DFT results

WNi₃Zn₂ in P4/mmm, no. 123, (101) facet, 10.3 Å film by PET-MAD-S 1.6 (machine-learned potential) => surface energy 2.44 J/m²
SrMgLaIn in P4mm by rVV10 => DOS within ~0.2 eV of E_F 0.830 states/eV per atom, mean carrier speed at the Fermi energy 2.949 10⁵ m/s
Sc₅Ga₂Te in Fmmm, no. 69, neutral Te vacancy defect, 32-atom cell by HSE => DOS within ~0.4 eV of E_F 0.750 states/eV per atom
Ti₅CrRh₄ in P4/mmm, no. 123, (101) facet, 11.7 Å film by GGA-PBEsol => E_vac − E_F 3.88 eV
Ga₃Al₅PAs₇ in Pm, no. 6, neutral As vacancy defect (site 7 of 7), 32-atom cell by HSE (remark: doubtful) => total magnetic moment per cell 0.500 μB, maximum local spin moment 0.048 μB
B-Ta2O5 in C2/c by LDA => calculated band-gap energy 3.04 eV; vs experiment: Ta2O5 (phase not stated): band gap = 4.2 eV (300 K)
LaZn₂As₂ in P-3m1, no. 164, (10-11) facet, 9.7 Å film by HSEsol => DOS within ~0.2 eV of E_F 0.336 states/eV per atom
Mg₂ScCu in I4/mmm, no. 139, (100) facet, 8.9 Å film by r²SCAN => surface energy 1.12 J/m²
Bi3PS3 in P21/m by r²SCAN => electron band mass 0.11 m_e
Heusler MnCo₂Si by r²SCAN => DOS within ~0.4 eV of E_F 0.308 states/eV per atom, maximum local spin moment 3.150 μB; vs experiment: ordered moment = 3.57 μB (Heusler, for Mn)
CaAu₂In in P6₃/mmc, no. 194, (10-10) facet, 8.1 Å film by HSE => E_vac − E_F 3.72 eV
Rb₂AgBr₃Cl in Amm2, no. 38 by r²SCAN => DOS within ~0.4 eV of E_F 0.340 states/eV per atom
tetragonal indium monotelluride by HSE (remark: doubtful) => calculated largest energy gap near the Fermi level 0.311 eV, calculated E_LUMO − E_HOMO 0.311 eV; vs experiment: band gap = 0.4 eV (tetragonal TlSe-type, 77 K, scanning tunnelling spectroscopy)
TaPt2S2Se4 in P3m1, neutral S-on-Se antisite (site 2 of 4), 36-atom cell, from the pure elements by r2SCAN+D3(BJ) => ΔE_f -0.43 eV
BaSn2Te3 in P-1, (010) surface, 14.0 Å film by LDA => EA 4.65 eV
Ag₂GeS₃ in P2₁/c, no. 14 by GGA-PBEsol => volume per atom 21.9 Å3/atom; vs experiment: Ag2GeS3 (Cmc21): volume = 22.06 Å³/atom (diffraction)
Ag₅In₃ in Cmmm, no. 65, In-site Ge (next to 8 Ag and 4 In), 1 in 12 by r²SCAN => unit-cell parameter a 8.337 angstrom, b lattice parameter 8.548 angstrom, lattice constant c 4.300 angstrom, average of the 12 shortest interatomic distances from the doping site 2.999 angstrom, volumetric strain based on volume per atom -0.555 %
A15 Mo₃Sn in Pm-3n, no. 223 by LDA (VWN) => DOS within ~0.4 eV of E_F 0.593 states/eV per atom
Zr₂TaVGe₂ in Immm, no. 71 by PBEsol+DMFT => largest persistent d-electron local moment in the paramagnet 0.211 μB, largest instantaneous d-shell magnetic moment 1.827 μB, mass enhancement m*/m 1.111
TiNi₇ in Fm-3m, no. 225, neutral Ni vacancy defect (next to 10 Ni and 2 Ti), 32-atom cell, Ti-rich by GGA-PBEsol => ΔE_f 1.48 eV
Sc3Pd2 in P4/mbm, (100) surface, 10.9 Å film by LDA => E_vac − E_F 3.87 eV
Ag₂Al₂S₂TeSe in P1, no. 1 by r²SCAN => transverse sound velocity v_t of the polycrystalline aggregate 2.018 km/s, Θ_D (elastic) 233.9 K
K₂NaInBr₄ in P2/m, no. 10, neutral Na vacancy defect, 32-atom cell by PBE0-1/3 => total magnetic moment per cell 1 μB, maximum local spin moment 0.100 μB
In₂Ga₂SeS₃ in Fmm2, no. 42 by PET-OMat-S (machine-learned potential) => volume per atom 24.9 Å3/atom
YScCu in P4/nmm, no. 129 by HSE (remark: doubtful: it includes the strain energy of another functional's geometry) => E_form -0.16 eV per atom
CoPtPdCu in P4mm, no. 99 by GGA-PBEsol => DOS within ~0.4 eV of E_F 0.877 states/eV per atom, spin polarization near E_F -47.45 %, maximum local spin moment 1.984 μB
Ba₂CrNbO₆ in Fm-3m, no. 225 by HSE (remark: not the ground state) => arithmetic mean of the Voigt and Reuss shear moduli 111.3 GPa, Young's modulus E in the Hill approximation 275.0 GPa, C11 314.0 GPa, C12 103.3 GPa, C44 115.4 GPa, maximum local spin moment 2.824 μB
Ca₂CoMoO₆ in I4/m, no. 87 by GGA-PBEsol => calculated band-gap energy 0.00 eV
VRhAs, (100) film, about 12 Å thick, with P for the outermost As by GGA-PBEsol => average nearest-neighbor distance 2.357 angstrom, geometric thickness (center to center of the outermost atoms) 10.13 angstrom, nearest-neighbour distance from a substitution site to the rest of the slab 2.252 angstrom
HAlSO₅ in C2/c, no. 15, neutral Al vacancy defect, 32-atom cell by PBEsol+SOC => total magnetic moment per cell 2.999 μB, maximum local spin moment 0.557 μB, magnitude of the largest atomic orbital magnetic moment 0.002 μB
anhydrite III (calcium sulfate) in P6₄22, no. 181, Ca-site Na, 1 in 6 by GGA-PBEsol => energy of substitution 5.47 eV
Ag₂Al in C2/m, no. 12, (100) facet, 9.9 Å film by GGA-PBEsol => DOS within ~0.2 eV of E_F 0.359 states/eV per atom